First-principles data

Li3Sb (Fm-3m), at 4.5 GPa; LDA; calculated band gap: 0.79 eV; vs experiment: Li3Sb (β, Fm-3m) at ambient pressure: band gap 1.25 eV
AlBP2 (P-4m2); LDA; lowest optical phonon at the zone centre (negative if imaginary): 189.3 cm⁻¹
rutile ZnF2, +1% (001) biaxial strain; PBEsol+D3; volume: 11.6 Å³ per atom; vs experiment: unstrained ZnF2 (P42/mnm): volume 11.56 Å³/atom (293 K, diffraction)
CsAu3Te2 (P-3m1), on the lattice of CsAu3Se2; HSE06@PBE; calculated band gap: 1.89 eV
CdZn3S4 (Cm); GGA-PBEsol; elastic Debye temperature: 307.1 K
Na2O (Fm-3m), uniaxial [001] strain of -3%; GGA-PBE (remark: doubtful); hole mass (harmonic mean over directions): 1.378 m_e
kotulskite (PdTe), at 3 gigapascals; GGA-PBEsol; volume: 20.5 Å³ per atom; vs experiment: PdTe (P63/mmc) at ambient pressure: volume 21.17 Å³/atom (diffraction)
NaCl-type CaSe, +2.4% (001) biaxial strain; HSE; calculated smallest direct gap: 4.071 eV; vs experiment: unstrained CaSe (NaCl type, Fm-3m): smallest direct gap 4.9 eV (single crystal, 2 K, direct gap at X point)
zinc-blende HgTe, at 6 gigapascals; PBE+D3(BJ); volume: 31.9 Å³ per atom; vs experiment: HgTe (F-43m) at ambient pressure: volume 33.85 Å³/atom (diffraction)
MgAuSn (P63mc); GGA-PBE; volume: 23.0 Å³ per atom; vs experiment: MgAuSn (F-43m): volume 21.95 Å³/atom (diffraction)
AlAs; GGA-PBEsol (remark: without LO-TO splitting); highest zone-center phonon: 349 cm⁻¹; vs experiment: highest zone-centre phonon 363 cm⁻¹ (zinc blende, Raman)
LaPd2Ge2 (I4/mmm); r²SCAN; formation energy: -0.89 eV per atom